Simulation summary

Q: What does r2SCAN+U, with Eu²⁺ and U = 5 eV give for Eu4As2O (I4/mmm, no. 139)?
A: The lowest-lying empty 4f level position calculated with r2SCAN + Hubbard U is 8.9 eV and the uppermost filled 4f level position calculated with r2SCAN + Hubbard U is -1.1 eV.

Q: What does r2SCAN meta-GGA give for YbNiAl2 (Cmcm, no. 63) (remark: the magnetic order is undecided)?
A: The maximum local magnetic moment is 0.29 Bohr magnetons, the magnetic polarization J is 0.00 T, the modulus of the electron spin polarization P(EF) is 0.0 % and the energy of the lowest non-ferromagnetic order relative to the ferromagnetic state is 0.0 meV per magnetic atom.

Q: What does r2SCAN meta-GGA give for NaBe4SbO7 (F-43m, no. 216)?
A: The total magnetic moment per atom is 0.0 μ_B/atom.

Q: What does HSE06 hybrid DFT give for HgIn2S4 (Fd-3m)?
A: The calculated lowest direct bandgap is 1.70 eV.
In the lab, HgIn2S4 (Fd-3m) shows a smallest direct gap of 1.75 eV (optical reflection).

Task: estimate the HSE06 hybrid DFT result for Y3SbTe2Cl2 (Cmmm).
Answer: calculated energy band gap 0.9 eV

Task: estimate the HSE06 hybrid DFT result for AgP2 (P2_1/c, no. 14).
Answer: formation energy -0.1 eV per atom
As measured, it has a formation enthalpy of -43.3 kJ/mol (298.15 K).

Task: estimate the DFT (PBE) result for Hf(CN2)2 (P42/mnm).
Answer: V/N 17 Å³ per atom

Task: estimate the r2SCAN meta-GGA result for Y6NiGa2 (Immm, no. 71).
Answer: V/N 26 Å³ per atom

Q: What does r2SCAN meta-GGA give for AgCl2 (Pnnm, no. 58)?
A: The V/N is 26 Å³ per atom.

Task: estimate the r2SCAN+rVV10 result for VCl2F2 (I4/mmm, no. 139).
Answer: total magnetic moment per atom 0.0 μ_B/atom

Q: What does r2SCAN+rVV10 give for YScSe3 (Fdd2, no. 43)?
A: The V/N is 26 Å³ per atom.

Task: estimate the HSE06 hybrid DFT result for Cu6TaNbSe8 (F-43m).
Answer: total magnetic moment per atom 0.0 μ_B/atom

Q: What does DFT (PBE) give for TbGaF6 (Imma, no. 74) (remark: 4f moments left out)?
A: The total magnetic moment per atom is 0.0 μ_B/atom.

Q: What does r2SCAN meta-GGA give for Tl2MgO4 (P4_122, no. 91)?
A: The theoretical density is 8.64 g cm⁻³, the ΔE vs. competing phases is 19 meV/atom and the E_coh is 3.85 eV per atom.

Task: estimate the the learned potential PET-OMATPES, at its own relaxed structure and not DFT's result for Zr7Ta3Fe2Al8 (Cm, no. 8).
Answer: MLIP-relaxed volume 17.73 Å³ per atom, MLIP formation energy (MLIP-relaxed structures) -0.380 eV per atom and MLIP energy above competing phases (MLIP-relaxed structures) 60 meV/atom

Task: estimate the r2SCAN meta-GGA result for NiCo2FeSe4 (I-42m, no. 121).
Answer: theoretical density 5.59 g cm⁻³, E_coh 3.91 eV per atom and DOS(EF) 0.374 per eV per atom

Task: estimate the r2SCAN meta-GGA result for Sr2CuPdO4 (P21/m).
Answer: theoretical density 5.77 g cm⁻³, ΔE vs. competing phases 54 meV/atom and E_coh 4.73 eV per atom

Q: What does DFT (PBE) give for V2SiO7 (C2, no. 5)?
A: The theoretical density is 1.41 g cm⁻³, the ΔE vs. competing phases is 57 meV/atom and the E_coh is 6.12 eV per atom.

Q: What does r2SCAN meta-GGA give for NaMn2AsTe (I4mm, no. 107)?
A: The V/N is 25 Å³ per atom.

Q: What does HSE06 hybrid DFT give for AuCl (P4_2/ncm, no. 138)?
A: The calculated energy band gap is 3.0 eV.

Task: estimate the r2SCAN meta-GGA result for PbLuCuS3 (Cmcm).
Answer: high-frequency dielectric constant ε∞ (r2SCAN) 9.03

Task: estimate the r2SCAN meta-GGA result for Lu3BC (Pm-3m, no. 221).
Answer: compression modulus 99 GPa

Q: What does r2SCAN meta-GGA give for LiSrInN2 (P3m1, no. 156)?
A: The total magnetic moment per atom is 0.0 μ_B/atom.

Task: estimate the r2SCAN+U+rVV10 result for CsTiCl4 (P4/mbm, no. 127).
Answer: calculated energy band gap 1.6 eV

Task: estimate the r2SCAN+rVV10 result for Cu2IO6 (C2/m, no. 12).
Answer: V/N 12 Å³ per atom

Task: estimate the r2SCAN+U result for Gd2Mg2W3O14 (C2, no. 5).
Answer: formation energy -2.8 eV per atom

Q: What does r2SCAN+rVV10 give for RaIn2Te4 (I422, no. 97)?
A: The V/N is 39 Å³ per atom.

Q: What does r2SCAN+rVV10 give for LiInGe2P4 (I-4, no. 82)?
A: The V/N is 21 Å³ per atom.

Q: What does r2SCAN meta-GGA give for perovskite CeFeO3?
A: The formation energy is -2.8 eV per atom.

Q: What does DFT (PBEsol) give for UMoB4 (Cmmm)?
A: The formation energy is -0.5 eV per atom.

Q: What does r2SCAN meta-GGA give for LaTi2PtAl5 (P4mm)?
A: The modulus of rigidity is 64 GPa and the tensile modulus is 160 GPa.

Task: estimate the DFT (PBE) result for AgMn3F10 (C2/m).
Answer: calculated energy band gap 0.2 eV